- TiV2MoO6 (R3, #146), -2.4% (11-20) biaxial strain: MS-B86bl (remark: doubtful) calculated E_g 0.18 eV
- chalcopyrite ZnGeP2, +1.2% (001) biaxial strain: r2SCAN lattice strain Δd/d_0 of the (001) planes -1.045 %
- PtAg3 (Pm-3m, #221), -1% (111) biaxial strain: EAM (force field) wavenumber of the lowest-lying optical phonon at the Brillouin zone centre (negative if imaginary) 103.5 cm-1
- Si2TiS3Se3 (P3m1, #156): r2SCAN+D3(BJ) average volume per atom 19.9 A^3/atom
- Be2ZnCdS4 (Pc, #7): PBEsol bulk elastic modulus 82 GPa
- Mo6SiAs (Pm-3, #200): r2SCAN ρ 9.527 g/cc, mean NN distance 2.512 Å, unit-cell parameter a 4.909 Å, average distance from the Mo site to its 14 nearest neighbors 2.853 Å
- In2GaAlSb2AsP (Cm, #8): PBEsol (remark: doubtful: the gap is so narrow that the bands may be inverted) m_h* (harmonic average over directions) 0.057 mₑ
- YSnAs2 (P4/mmm, #123): HSE06 (remark: doubtful: it includes the strain energy of another functional's geometry) ΔE_mix vs. Fm-3m SnAs and Fm-3m YAs 98.89 meV per atom
- Mg2YSi2 (P4/mmm, #123), -0.8% (001) biaxial strain: mBEEF average volume per atom 19.6 A^3/atom
- In2TeSe (Cm, #8), uniaxial strain ε = +2% along [010]: r2SCAN+D3(BJ) wavenumber of the lowest-lying optical phonon at the Brillouin zone centre (negative if imaginary) 57.97 cm-1
- W3MoSi8 (P4/mmm, #123): PET-OMAD-S (machine-learned potential) elastic modulus C44 165.8 GPa, isotropic Poisson ratio (VRH) 0.188, v_L (polycrystal) 6.917 km s⁻¹, transverse acoustic velocity v_T in polycrystalline form 4.287 km s⁻¹, Θ_D (elastic) 593.2 K
- MgGa2Se3Te (P1, #1), uniaxial strain ε = +1.5% along [010]: DD-RSH-CAM calculated E_g 2.91 eV
- SrPt6B2 (P6/mmm, #191): PBEsol wavenumber of the lowest-lying optical phonon at the Brillouin zone centre (negative if imaginary) 84.51 cm-1, phonon-limited basal-plane resistivity at room temperature 8.516 μΩ cm, e-ph resistivity at room temperature (I ∥ c) 7.066 μΩ cm, electron-phonon interaction constant lambda 0.188, mean free path of electrons at room temperature 19.32 nm
- B4NAs2Sb (I-42m, #121), P = 0.5 GPa: rSCAN calculated direct gap E_g,dir 1.762 eV
- W3MoS2Se6 (P3m1, #156): HISS calculated E_g 0.95 eV
- Hf2V2N3 (Imm2, #44): PBEsol average volume per atom 11.3 A^3/atom
- Ta3RhPt2 (P4/mmm): PBEsol+DMFT maximum dynamically screened moment of a d shell in the paramagnetic state 0.033 Bohr magnetons, maximum short-time (τ = 0) d-shell moment 1.262 Bohr magnetons, quasiparticle mass enhancement 1.011
- Cu3In2Ge (P6/mmm, #191): MACE-MPA-0 (machine-learned potential) formation energy from the elements 0.06 eV per atom
- Cs2Zn2SnTe4 (C2/m, #12): HSE06 formation energy from the elements -0.76 eV per atom
- Sr2MgBi2 (Cmc21, #36): r2SCAN+D3(BJ) (remark: doubtful: it includes the strain energy of another functional's geometry) formation energy from the elements -0.96 eV per atom
- Sc3InN4 (Cmmm): PBEsol average volume per atom 11.5 A^3/atom
- ScMnNi4 (F-43m, #216): AM05 near-Fermi-level density of states (DOS, window half-width ≈ 0.2 eV) 0.873 states/eV per atom, electron spin polarization in an energy window around E_F -46.13 %, largest on-site spin moment 3.718 Bohr magnetons
- Li2AgAs (P63/mmc, #194): HSE06 near-Fermi-level density of states (DOS, window half-width ≈ 0.2 eV) 0.031 states/eV per atom, modulus of rigidity (Hill average) 25.07 GPa, Hill-averaged Young's modulus 64.18 GPa, elastic modulus C11 109.0 GPa, elastic modulus C12 60.61 GPa, elastic modulus C13 7.15 GPa
- Ta2AsP (Pmc21, #26): r2SCAN+SOC calculated E_g 0.00 eV
- B6N5P (Pmm2, #25): SevenNet-0 (machine-learned potential) modulus of rigidity (Hill average) 168.6 GPa, Hill-averaged Young's modulus 412.2 GPa, isotropic Poisson ratio (VRH) 0.223, estimated Vickers hardness (empirical correlation) 25.45 GPa, v_L (polycrystal) 11.82 km s⁻¹, transverse acoustic velocity v_T in polycrystalline form 7.058 km s⁻¹
- Mg2LaTaO6 (C2/m, #12): PBEsol average volume per atom 13.4 A^3/atom
- ZrS2 (C2/m, #12): HSE06 calculated direct gap E_g,dir 1.964 eV
- YLuNb2O8 (Cm, #8): HSE06 formation energy from the elements -3.22 eV per atom
- TiPdGe (P63/mmc): r2SCAN+D3(BJ)+SOC formation energy from the elements -0.65 eV per atom
- Sc2C (I41/amd, #141): HSE06 (remark: doubtful: it includes the strain energy of another functional's geometry) formation energy from the elements -0.59 eV per atom
- Nb11Os (Immm, #71), P = 12 GPa: LDA calculated E_g 0.00 eV
- PdSe2 (Pa-3, #205): r2SCAN calculated E_g 0.00 eV [observed: PdSe2 (layered pentagonal, Pbca): band gap = 0.5 eV (optical transmission and reflection)]